Computed values

In experiments on Ni2Yb (Fd-3m), the formation enthalpy is -0.3317 eV/atom (Knudsen effusion vapour pressures). We ran DFT (r2SCAN) on Ni₂Yb (Fd-3m) and found that its heat of formation is -0.29 eV per atom.

We ran DFT (r2SCAN) on K2Cu7ZnS6 (Cmm2) and found that its heat of formation is -0.56 eV per atom.